Calculations on CrAl (Pm-3m) with PBEsol+SOC yield a magnetic moment of 0.00 μ_B/atom.
Calculations on Pb₂HfO₄ (I4/mmm, #139) (same cell size and shape as Ba₂HfO₄) with HSE06 yield a calculated direct band gap of 2.782 eV.
Calculations on Pd₃InSn₂ (P-6m2, #187) (under 4 GPa pressure) with SOGGA11 yield a density of electronic states g(E) within roughly 0.2 eV on either side of the Fermi level of 0.464 states/eV per atom.
With r²SCAN, we obtain for V₂In (Cmcm, #63) (remark: doubtful: two programs disagree under PBEsol) an Im(ñ) at 589 nm of 3.161.
With SevenNet-l3i5 (machine-learned potential), we obtain for LiBi (P6₃/mmc, #194) a ΔHf of -0.18 eV atom⁻¹.
Calculations on Ti₂Ag₂CoCuAl₂ (P-4m2, #115) with r²SCAN (remark: doubtful) yield an incompressibility of 137 GPa.
With PBEsol+SOC, we obtain for CrCu₂Pd (Fm-3m, #225) (remark: not the ground state) a density of electronic states g(E) within roughly 0.2 eV on either side of the Fermi level of 0.979 states/eV per atom, a largest local spin magnetic moment μ_spin of 3.308 Bohr magnetons and a highest atom-resolved orbital moment mL in absolute value of 0.010 Bohr magnetons.
With HSE06, we obtain for Te2SeSO8 (Cm) (+1% uniaxial strain along [010]) a calculated direct band gap of 4.210 eV.
With MS1, we obtain for chromium monoarsenide (I4₁md, #109) (same cell size and shape as VAs) a magnetic moment of 0.91 μ_B/atom. In experiments on CrAs (zincblende, F-43m), the saturation moment per atom is 1.5 μB (film, 300 K, epitaxial on GaAs(001), field in plane, SQUID magnetometry).
Calculations on HgSiS (P3m1, #156) with TM yield a calculated VBM–CBM gap of 0.48 eV.
Calculations on Ge₃Si₂C (P3m1, #156) (under uniaxial strain of +1.5% in the [0001] direction) with r²SCAN yield an average transverse strain of -0.237 %.
Calculations on Zn₂Hg₂SSe₃ (P3m1, #156) (same cell size and shape as Cd₂Hg₂SSe₃) with ωB97X yield a calculated direct band gap of 4.646 eV.
Calculations on AgCu₇ (R-3m, #166) with r²SCAN yield a mean atomic volume of 12.3 Å³/atom.
Calculations on TiMoReSe6 (Cm) (-3.6% biaxial strain in the (010) plane) with SCAN yield a density of electronic states g(E) within roughly 0.2 eV on either side of the Fermi level of 0.223 states/eV per atom.
Calculations on Ag₂CdGeSe₃Te (Cm, #8) (under uniaxial strain of +1% in the [100] direction) with HSE06 yield a calculated direct band gap of 0.728 eV, an energy relative to the unstrained structure of 0.385 meV/atom and a uniaxial stress σ (positive in tension) of 0.472 GPa.
With r²SCAN+D3(BJ), we obtain for C14H8Se2 (P21/c) an incompressibility of 11 GPa.
With GGA-PBEsol, we obtain for Lu₄Sb₂BiAs (R-3m, #166) (ordered, space group R-3m, 20% unlike pairs) a density of electronic states g(E) within roughly 0.4 eV on either side of the Fermi level of 0.178 states/eV per atom and a ΔE relative to the R-3m ordered structure (40% unlike pairs) of 1.232 meV/atom.
Calculations on MgBeZn4S6 (Cm) (+2% uniaxial strain along [100], other dimensions held) with GGA-PBEsol yield an effective mass of electrons of 0.22 mₑ.
With GGA-PBEsol, we obtain for AuAg4Zn4 (I4/mmm) a density of electronic states g(E) within roughly 0.2 eV on either side of the Fermi level of 0.281 states/eV per atom, a Voigt–Reuss–Hill shear modulus of 23.56 GPa, a VRH Young's modulus of 66.29 GPa, an elastic tensor component C11 of 146.9 GPa, an elastic tensor component C12 of 99.87 GPa and an elastic tensor component C13 of 115.6 GPa.
With LAK, we obtain for Ba2CoZnO2S2 (P3m1) (+1.2% biaxial strain in the (0001) plane) a magnetic moment of 0.38 μ_B/atom.
Calculations on ordered GaTe₀.₅S₀.₅ (P4/mmm, #123) (under 3 GPa pressure) with rSCAN (remark: doubtful) yield a density of electronic states g(E) within roughly 0.2 eV on either side of the Fermi level of 0.316 states/eV per atom.
With mBJ, we obtain for GeSiCSn (I2₁2₁2₁, #24) (uniaxial [010] strain of +2%, laterally clamped) a calculated VBM–CBM gap of 0.92 eV.
Calculations on NaHSe (C2/m) with RPA@r²SCAN (remark: doubtful: it includes the strain energy of another functional's geometry) yield a structural energy difference relative to the P4/nmm form of 42.00 meV/atom.
With LDA, we obtain for WReS₄ (P-3m1, #164) (remark: doubtful: it includes the strain energy of another functional's geometry) a ΔHf of -0.74 eV atom⁻¹.
Calculations on TaNb₂Ni₂Al₇ (Cm, #8) (under uniaxial strain of -3% in the [010] direction) with HSE06 yield a density of electronic states g(E) within roughly 0.4 eV on either side of the Fermi level of 0.379 states/eV per atom.
With LDA, we obtain for GaYB₆N₈ (Pmm2, #25) (under 1 GPa pressure) a density of electronic states g(E) within roughly 0.4 eV on either side of the Fermi level of 0.113 states/eV per atom.
Calculations on NiFe2Se4 (C2/m) (-2.25% biaxial strain in the (001) plane, other dimensions held) with GGA-PBEsol yield a density of electronic states g(E) within roughly 0.2 eV on either side of the Fermi level of 0.715 states/eV per atom, a spin polarization P close to the Fermi level of 12.45 %, a largest local spin magnetic moment μ_spin of 0.609 Bohr magnetons, an energy relative to the unstrained structure of 13.06 meV/atom and a mean in-plane stress (negative in compression) of -6.484 GPa.
Calculations on Pd2PtGa2 (C2) with mBEEF yield a density of electronic states g(E) within roughly 0.2 eV on either side of the Fermi level of 0.193 states/eV per atom.
Calculations on Sc₂Ir₃Pb₂ (R3m, #160) with GGA-PBEsol yield a ΔHf of -0.45 eV atom⁻¹.
Calculations on antiperovskite Ca₃SnO ((110) in-plane biaxial strain of -1.5%) with WC yield a mean atomic volume of 21.4 Å³/atom. Measurements on unstrained Ca3SnO (Pm-3m) find a volume of 22.59 Å³/atom (diffraction).
Calculations on ordered PbS₀.₅Te₀.₅ (R3m, #160) ((0001) in-plane biaxial strain of -0.5%) with SevenNet-l3i5 (machine-learned potential) yield an energy relative to the unstrained structure of 0.284 meV/atom and a mean in-plane stress (negative in compression) of -0.294 GPa.
With TM, we obtain for AuCu3-type UIn₃ (remark: not the ground state) a mean atomic volume of 24.0 Å³/atom. When UIn3 (Pm-3m) is measured, the volume is 24.35 Å³/atom (diffraction).